[GGA-PBEsol] monoclinic ordered LaAl0.25Ga0.75 (#8), ε_biax = -2% in the (001) plane (remark: without LO-TO splitting): highest zone-center phonon = 304 cm⁻¹
[GGA-PBEsol] tetragonal Ta2RhCu (#123) (remark: without LO-TO splitting): highest zone-center phonon = 217 cm⁻¹
[GGA-PBEsol] Pb2SnZnTe4 (Pm) (remark: without LO-TO splitting): highest zone-center phonon = 194 cm⁻¹
[PET-OMAD-S (machine-learned potential)] orthorhombic Y2CuAgSn (#38) (remark: without LO-TO splitting): highest zone-center phonon = 192 cm⁻¹
[r²SCAN] monoclinic Ge5C (#4), +1.5% [010] uniaxial strain (remark: without LO-TO splitting): highest zone-center phonon = 547 cm⁻¹
[GGA-PBEsol] kesterite Cu2ZnGeTe4, (110) plane strained biaxially by +1%, remaining dimensions unchanged (remark: without LO-TO splitting): highest zone-center phonon = 206 cm⁻¹
[rVV10] monoclinic VMoNbS6 (#8), (001) plane strained biaxially by +2%, remaining dimensions unchanged (remark: without LO-TO splitting): highest zone-center phonon = 381 cm⁻¹
[r²SCAN] orthorhombic TiSi3C4 (#25), ε_biax = +0.5% in the (001) plane (remark: without LO-TO splitting): highest zone-center phonon = 842 cm⁻¹
[r²SCAN] rhombohedral Au2CuSn (#160), (10-10) plane strained biaxially by -1.5%, remaining dimensions unchanged (remark: without LO-TO splitting): highest zone-center phonon = 196 cm⁻¹
[GGA-PBEsol] ε-Ti2N (#136), (110) plane strained biaxially by -3%, remaining dimensions unchanged (remark: without LO-TO splitting): highest zone-center phonon = 743 cm⁻¹
[MACE-MPA-0 (machine-learned potential)] rhombohedral SrMgTe2 (#166) (remark: without LO-TO splitting): highest zone-center phonon = 208 cm⁻¹
[r²SCAN] Ge3Sn (P3m1) (remark: without LO-TO splitting): highest zone-center phonon = 275 cm⁻¹
[MEAM (force field)] rhombohedral CoMn (#166) (remark: without LO-TO splitting): highest zone-center phonon = 253 cm⁻¹
[rVV10] rhombohedral GeVTe3 (#148), in the GeCrTe3 lattice (remark: without LO-TO splitting): highest zone-center phonon = 265 cm⁻¹
[GGA-PBEsol] tetragonal Hf2MnRh (#123) (remark: without LO-TO splitting): highest zone-center phonon = 239 cm⁻¹
[r²SCAN] Li2AlIrO4 (P2/m), +2% biaxial strain in the (100) plane, other dimensions held (remark: without LO-TO splitting): highest zone-center phonon = 604 cm⁻¹
[GGA-PBEsol] triclinic Zr3CuAu2Ga3Sn3 (#2), ε_biax = -2% in the (010) plane (remark: without LO-TO splitting): highest zone-center phonon = 234 cm⁻¹
[HSE] tetragonal LiHg2BSe4 (#82), ε_biax = +1.5% in the (001) plane (remark: without LO-TO splitting): highest zone-center phonon = 573 cm⁻¹
[PET-OMAD-S (machine-learned potential)] Ti3Mo2 (I4/mmm) (remark: without LO-TO splitting): highest zone-center phonon = 267 cm⁻¹
[GGA-PBEsol] tetragonal CuGaO2 (#122) (remark: without LO-TO splitting): highest zone-center phonon = 644 cm⁻¹; vs measured: CuGaO2 (rhombohedral delafossite, R-3m): highest zone-centre phonon 729 cm⁻¹ (Raman spectroscopy)
[GGA-PBEsol] orthorhombic RbAgH2I4 (#23) (remark: without LO-TO splitting): highest zone-center phonon = 857 cm⁻¹
[PET-OMAD-S (machine-learned potential)] MoPt2-type VPt2, ε_biax = -1.5% in the (010) plane (remark: without LO-TO splitting): highest zone-center phonon = 240 cm⁻¹
[PET-OMat-S (machine-learned potential)] orthorhombic WRuCoIr (#47) (remark: without LO-TO splitting): highest zone-center phonon = 212 cm⁻¹
[LDA] cubic Hf3InB (#221) (remark: without LO-TO splitting): highest zone-center phonon = 652 cm⁻¹
[HSEsol+SOC] trigonal Zn6S3Se2Te (#156) (remark: without LO-TO splitting): highest zone-center phonon = 339 cm⁻¹
[GGA-PBEsol] Rb2PdO2 (Immm) (remark: without LO-TO splitting): highest zone-center phonon = 502 cm⁻¹
[HISS] monoclinic ordered Cs0.5Rb0.5HS (#6) (remark: without LO-TO splitting): highest zone-center phonon = 2755 cm⁻¹
[GGA-PBEsol] HfNbRh6 (P4/mmm) (remark: without LO-TO splitting): highest zone-center phonon = 232 cm⁻¹
[MACE-MPA-0 (machine-learned potential)] rhombohedral Sr2FeCuO6 (#148) (remark: doubtful; without LO-TO splitting): highest zone-center phonon = 430 cm⁻¹
[CHGNet 0.3.0+D3(BJ) (machine-learned potential)] tetragonal NaIn3P2Te2 (#115), ε_biax = -1% in the (001) plane (remark: without LO-TO splitting): highest zone-center phonon = 270 cm⁻¹
[r²SCAN] Rb3YBr6 (R-3) (remark: without LO-TO splitting): highest zone-center phonon = 186 cm⁻¹
[HSE] stannite-type Cu2CdSiTe4, ε_biax = +1.5% in the (001) plane (remark: without LO-TO splitting): highest zone-center phonon = 361 cm⁻¹